Calculated properties

Formula  Space group  Method  Formation energy [eV/atom]  experimental value
mullite-type BiMn2O5  -  HSE06, corrected for spin-orbit coupling  -1.55  -
In2O16Rb2Te6  P-1, no. 2  vdW-DF-cx  -1.34  -
half-Heusler lithium zinc nitride  -  GGA-PBE  -0.26  formation enthalpy = -137 kJ/mol (powder, high-temperature oxide melt drop solution calorimetry)
rutile GeO2  P42/mnm  PBE0  -1.70  formation enthalpy = -580.1 kJ/mol (298.15 K)
indium tribromide (InBr3)  C2/m, no. 12  vdW-DF2  -0.80  formation enthalpy = -428.8 kJ/mol (at 298 K)
B5BaKO9  P2_1/c, no. 14  r2SCAN+rVV10  -2.77  -
bismuth selenide iodide (BiSeI)  Pnma, no. 62  GGA-PBEsol  -0.41  formation enthalpy = -0.3548 eV/atom (powder, 298 K, EMF of concentration cells)
B9BaLiO15  R-3c, no. 167  vdW-DF-cx  -2.59  -
3R-ZrCl2  R3m  PBE0  -1.85  ZrCl2 (phase not stated): formation enthalpy = -502 kJ/mol, or -1.734 eV/atom (298.15 K)
dithallium tritelluride (Tl2Te3)  Cc, no. 9  optB88-vdW  -0.16  Tl2Te3 (C2/c): formation enthalpy = -90.2 kJ/mol (at 298 K, by electromotive force measurements)
MnPt  P4/mmm  SCAN  -0.81  -
α-BeCl2  Ibam  PET-MAD (a learned potential that was trained on r2SCAN), at its own relaxed structure and not DFT's  -1.65  formation enthalpy = -1.71 eV/atom (SiS2 type)
tetragonal KO2  I4/mmm  GGA-PBE  -0.87  formation enthalpy = -284.9 kJ/mol, or -0.9843 eV/atom (298.15 K)
tetragonal CsO2  I4/mmm  vdW-DF2  -1.10  formation enthalpy = -286 kJ/mol (298 K, Kubaschewski thermochemical tables)
ThCr2Si2-type As2LaPd2  -  r2SCAN+D4  -1.00  -
Bi6Cu3IS10  Pnma, no. 62  vdW-DF3-opt2  -0.37  -